Task: estimate the WC result for Pt$_{5}$InP (P4/mmm) ((110) plane strained biaxially by +0.5%).
Answer: N(E) within ~0.2 eV of E$_{F}$ 0.202 states/eV per atom

Task: estimate the rVV10 result for Ge$_{3}$HfNb$_{2}$O$_{9}$ (P4mm).
Answer: formation energy -2.17 eV/atom

Task: estimate the LAK result for ZrN (zirconium mononitride) (P6$_{3}$/mmc) (initial space group P63/mmc) (remark: doubtful).
Answer: ⟨v$_{F}$⟩ 4.506 10⁵ m/s

Q: What does PBE give for CdMnS$_{2}$ (P3m1) (remark: not the ground state; without LO-TO splitting)?
A: The highest-frequency Γ mode without LO–TO splitting is 291 cm⁻¹.

Q: What does SevenNet-0 (machine-learned potential) give for AgLaTe$_{2}$ (R$\bar{3}$m)?
A: The formation energy is -0.97 eV/atom.

Task: estimate the WC result for MgO (Fm-3m) (+1% uniaxial strain along [111]).
Answer: CBM effective mass 0.34 m₀

Q: What does SevenNet-0 (machine-learned potential) give for Heusler TiCo$_{2}$Sn (Fm$\bar{3}$m)?
A: The atomic volume is 14.1 Å³/atom.
In the lab, it shows a volume of 13.96 Å³/atom (diffraction).

Q: What does GW (G0W0@PBE) give for alpha-quartz beryllium fluoride?
A: The calculated minimum direct energy gap is 12.95 eV.

Task: estimate the PET-OMat-S (machine-learned potential) result for hexagonal InGaO$_{3}$ (P6$_{3}$/mmc) ((11$\bar{2}$0) plane strained biaxially by -1.5%).
Answer: E(ε) − E(0) 4.113 meV atom⁻¹ and average in-plane stress (σ$_{xx}$ + σ$_{yy}$)/2 (tensile > 0) -3.658 GPa

Q: What does PBE+D3(BJ) give for MoVSTe3 (P3m1)?
A: The cell parameter a is 3.415 Å, the c lattice constant is 13.06 Å, the mass density is 7.072 g/cm3 and the average nearest-neighbour interatomic distance is 2.590 Å.

Q: What does PBEsol give for CsNaOs$_{4}$O$_{12}$ (I$\bar{4}$m2)?
A: The formation energy is -1.24 eV/atom.

Task: estimate the PBEsol result for KC$_{8}$ (potassium graphite) (P6/mmm).
Answer: N(E) within ~0.2 eV of E$_{F}$ 0.224 states/eV per atom

Q: What does vdW-DF give for SSeSn2Te2 (P3m1)?
A: The N(E) within ~0.2 eV of E$_{F}$ is 0.448 states/eV per atom.

Task: estimate the r2SCAN result for Ba3Ti4Cr2O15 (C2).
Answer: magnetization M 0.17 μB/atom

Task: estimate the PBE0@PBE result for Ga$_{3}$AlAs$_{4}$ (P3m1) (ε$_{biax}$ = +1.5% in the (0001) plane, all other strains zero).
Answer: calculated minimum direct energy gap 1.823 eV
Experiment gives Ga0.75Al0.25As (alloy, F-43m) a band gap of 1.81 eV (film, 300 K, direct, reflectivity).

Q: What does LDA give for Pb2SeTe (P3m1)?
A: The calculated minimum direct energy gap is 0.862 eV.
In experiments on PbSe0.5Te0.5 (alloy, Fm-3m), the band gap is 0.3 eV (300 K, optical gap).

Q: What does PET-OMat-S (machine-learned potential) give for AgCu2Sn (Pmm2) (-0.75% uniaxial strain along [001])?
A: The E(ε) − E(0) is 0.109 meV atom⁻¹ and the stress along the uniaxial loading direction (positive for tension) is -0.278 GPa.

Task: estimate the revPBE result for CaCdF$_{4}$ (P4/mmm) ((100) plane strained biaxially by -0.8%).
Answer: m$_{h}$* (harmonic average over directions) 2.005 m₀

Q: What does PBE give for CoPd (P3m1)?
A: The calculated band gap is 0.00 eV.
In the lab, Pd0.5Co0.5 (alloy) shows a band gap of 0 eV (metallic, no gap).

Task: estimate the LDA result for TiNbO$_{4}$ (I$\bar{4}$m2).
Answer: magnetization M 0.00 μB/atom

Q: What does MACE-MPA-0 (machine-learned potential) give for BaPbTi$_{2}$O$_{6}$ (P4mm)?
A: The formation energy is -2.84 eV/atom.

Task: estimate the rev-vdW-DF2 result for TaW$_{3}$Se$_{8}$ (Imm2) (remark: doubtful).
Answer: N(E) within ~0.4 eV of E$_{F}$ 0.262 states/eV per atom

Task: estimate the PET-OMAD-S (machine-learned potential) result for Pd$_{2}$InP (Pmn2$_{1}$).
Answer: B$_{0}$ 130 GPa

Q: What does PBE give for cubic lead titanium oxide (Pmmm initial structure)?
A: The E − E(P4mm) is 38.23 meV atom⁻¹.